formula & symmetry & system & observed & functional & remark & V/N [Å³/atom] \\
\hline
W$_{2}$MoSi$_{4}$Ge$_{2}$ & #5 & - & - & DFT-LDA & - & 14 \\
GeSi3 & C2 & - & - & DFT (PBE) & - & 22 \\
GeSi$_{3}$C$_{4}$ & #160 & under 5 GPa pressure & - & GFN1-xTB (tight binding) & - & 11 \\
Mn$_{2}$SSe & #12 & [001] axis strained uniaxially by +1.6% & - & PET-OMat-S (machine-learned potential) & - & 18 \\
Na$_{2}$Cu$_{2}$TeO$_{6}$ & #12 & [001] axis strained uniaxially by +0.5% & unstrained Na2Cu2TeO6 (C2/m): volume 12.23 Å³/atom (200 K, diffraction) & MACE-MPA-0 (machine-learned potential) & - & 13 \\
InSn & #67 & - & - & r2SCAN meta-GGA & - & 27 \\
RuNi$_{3}$Cu$_{2}$Al$_{4}$ & #156 & - & - & AM05 & - & 13 \\
CoRh & #156 & - & - & DFT (PBE) & - & 13 \\
double perovskite LiLa$_{2}$RuO$_{6}$ & - & -0.75% isotropic strain within the (010) plane & unstrained LiLa2RuO6 (P21/c): volume 12.20 Å³/atom (diffraction) & PET-OMat-S (machine-learned potential) & - & 13 \\
Ba$_{2}$CaAs$_{2}$ & #36 & +2.4% isotropic strain within the (001) plane & - & PET-MAD-S 1.6 (machine-learned potential) & - & 37 \\
zinc-blende GaN & - & under 4 GPa pressure & GaN (P63mc) at ambient pressure: volume 11.52 Å³/atom (diffraction) & GFN1-xTB (tight binding) & - & 12 \\
MgGeO$_{3}$ & #155 & +1.2% isotropic strain within the (0001) plane & unstrained MgGeO3 (C2/c): volume 10.88 Å³/atom (293 K, diffraction) & SevenNet-l3i5 (machine-learned potential) & - & 10 \\
Ge$_{4}$Si$_{3}$C & #156 & - & - & r2SCAN meta-GGA & - & 19 \\
TiTaRuCo & P4mm & +1% biaxial strain in the (110) plane & - & MACE-MPA-0 (machine-learned potential) & - & 15 \\
BaSrIrO$_{4}$ & #107 & - & - & MACE-MPA-0 (machine-learned potential) & - & 15 \\
RbMg$_{2}$AsS & #119 & - & - & DFT (PBE) & - & 31 \\
Y$_{2}$MoN$_{2}$O$_{2}$ & #187 & under 2.5 GPa pressure & - & MACE-MPA-0 (machine-learned potential) & - & 14 \\
ScBAl2N4 & P-42m & - & - & PET-OMAD-S+D3(BJ) (machine-learned potential) & - & 10 \\
Mg$_{3}$GaAlO$_{6}$ & #160 & - & - & r²SCAN+rVV10 & - & 11 \\
Lu3In2N5 & C2/m & - & - & DFT-LDA & - & 13 \\
Co3Pd & Imm2 & -1% uniaxial strain along [100] & - & MEAM (force field) & - & 12 \\
MnFePt6 & P4/mmm & - & - & DFT (PBEsol) & - & 14 \\
NbTi$_{3}$Si$_{2}$Ge$_{2}$ & #47 & [001] axis strained uniaxially by -2% & - & DFT-LDA & - & 15 \\
ZnO & F-43m & +3% uniaxial strain along [111] & unstrained ZnO (P63mc): volume 11.80 Å³/atom (diffraction) & RPBE & - & 13 \\
GaAl$_{2}$N$_{3}$ & #164 & -1.2% isotropic strain within the (0001) plane & - & DFT (PBE) & - & 9 \\
Li$_{6}$O$_{2}$ClI & #123 & - & - & DFT (PBE) & - & 13 \\
BaSrTi$_{2}$O$_{6}$ & #25 & under 3 GPa pressure & - & PET-MAD-S 1.6 (machine-learned potential) & - & 12 \\
TiS2 & P63/mmc & -1% uniaxial strain along [0001] & unstrained TiS2 (C2/m): volume 39.12 Å³/atom (diffraction) & GFN1-xTB (tight binding) & doubtful: it relaxed to a cell whose proportions differ from the given one's by over 8% & 17 \\
PbSnTe$_{2}$ & #166 & - & - & DFT (PBE) & - & 34 \\
ZrTa$_{3}$Nb$_{4}$N$_{8}$ & #156 & +0.75% isotropic strain within the (0001) plane & - & DFT (PBE) & - & 11 \\
wurtzite GaSb & #186 & - & - & DFT (PBE) & - & 30 \\
ZrSi$_{7}$C$_{8}$ & #156 & - & - & GFN1-xTB (tight binding) & - & 12 \\